MoAg7 in I4/mmm | DFT (PBEsol) (remark: not the ground state; doubtful) | volume per atom 17 A^3/atom
Sr2Pd4As3Pb in P-4m2 | MS-B86bl | volume per atom 21 A^3/atom
K2FeSe2 in Ibam | r2SCAN meta-GGA | volume per atom 29 A^3/atom
Ni4V2Ge5 in Ibam | DFT (PBEsol) | volume per atom 13 A^3/atom
NaLi2Rh3S6 in R-3 | r2SCAN meta-GGA | volume per atom 17 A^3/atom
SrLaPd2As2 in Imm2 | DFT (PBEsol) | volume per atom 22 A^3/atom
Zr2TiNi4Si4 in Imm2 | DFT (PBEsol) | volume per atom 14 A^3/atom
PdCuAuIn in Pmmm | DFT (PBEsol) | volume per atom 16 A^3/atom
manganese monoboride in Cmcm, (010) plane strained biaxially by -0.8% | DFT (PBEsol) | volume per atom 8 A^3/atom [experiment: unstrained MnB (Pnma): volume = 8.58 Å³/atom (diffraction)]
ordered SnS0.25Se1.5Te0.25 in P3m1 | r2SCAN+D3(BJ) | volume per atom 27 A^3/atom
Co2Ga2Se5 in P-3m1, pressure: 3 GPa | r2SCAN+rVV10 | volume per atom 19 A^3/atom
Y3GeC in Pm-3m | rSCAN | volume per atom 22 A^3/atom
IrRu3 in C2/m | SevenNet-0 (machine-learned potential) | volume per atom 14 A^3/atom
MgHg2SSe2 in Cmc2_1 | r2SCAN meta-GGA | volume per atom 27 A^3/atom
MnO3Cl in Cmc2_1, pressure: 2 GPa | MACE-MPA-0+D3(BJ) (machine-learned potential) | volume per atom 17 A^3/atom
Ni3N2 in R-3c | DFT (PBEsol) | volume per atom 9 A^3/atom
C20H13Br2N in P-1 | HSE06+D3 | volume per atom 12 A^3/atom
cubic SrVO3 | MACE-MPA-0 (machine-learned potential) | volume per atom 12 A^3/atom [experiment: volume = 11.35 Å³/atom (diffraction)]
Cd4Mg2SeTe5 in Cm | r2SCAN meta-GGA | volume per atom 33 A^3/atom
Zn4Pd6SnPb in C2/m | r2SCAN meta-GGA | volume per atom 16 A^3/atom
C5H8N4O4 in Cc, at 6 GPa | rVV10 | volume per atom 8 A^3/atom [experiment: C5H8N4O4 (Cc) at ambient pressure: volume = 9.56 Å³/atom (293 K, diffraction)]
TaRhNi4 in F-43m, (111) plane strained biaxially by +2% | DFT (PBEsol) | volume per atom 12 A^3/atom
Ca2TiO4 in P4_122, +1.5% strain applied along the [001] axis | PET-OMAD-S (machine-learned potential) | volume per atom 13 A^3/atom
ZrPd8 in I4/mmm | r2SCAN meta-GGA | volume per atom 15 A^3/atom